First-principles data

Within DFT-HSE06, monoclinic Be$_{2}$PH (space group Pm) is found to have a calculated electronic band gap of 3.05 eV. Within DFT-HSE06, tri-α-PbO2-type ZnTa$_{2}$O$_{6}$ is found to have a calculated electronic band gap of 4.75 eV. As measured, it has a band gap of 4.36 eV. Within DFT-HSE06, trigonal LaZrSbO$_{6}$ (space group P312) is found to have a calculated electronic band gap of 5.08 eV. Sr24Hf3ZrO32 (space group Pm-3m) was studied in G0W0 with spin-orbit coupling, where its calculated electronic band gap equals 5.80 eV. Within DFT-HSE06, rhombohedral Bi$_{3}$InO$_{6}$ (space group R$\bar{3}$) is found to have a calculated electronic band gap of 3.31 eV. Gd2SiI2 (space group R-3m) was studied in DFT-HSE06, where its calculated electronic band gap equals 0.51 eV. Ba8Mn8O21 (space group Pm) was studied in DFT-HSE06, where its calculated electronic band gap equals 2.54 eV. monoclinic Zr$_{36}$Pb$_{12}$O$_{11}$N (space group P2/m) (without spin polarization) was studied in DFT-r2SCAN, where its calculated electronic band gap equals 0.00 eV. orthorhombic Hg$_{4}$TeS$_{3}$ (space group Pmn2$_{1}$) was studied in r2SCAN+rVV10, where its calculated electronic band gap equals 0.00 eV. Within DFT-HSE06, triclinic KTe$_{2}$F$_{9}$ (space group P$\bar{1}$) is found to have a calculated electronic band gap of 6.14 eV. monoclinic GaTaO$_{4}$ (space group C2/m) was studied in DFT-r2SCAN, where its calculated electronic band gap equals 4.71 eV. Experimentally, GaTaO4 (P2/c) has a band gap of 4.61 eV (powder, diffuse reflectance). Within DD-RSH-CAM with spin-orbit coupling, monoclinic Cd$_{2}$TeO$_{5}$ (space group C2/c) is found to have a calculated electronic band gap of 3.52 eV.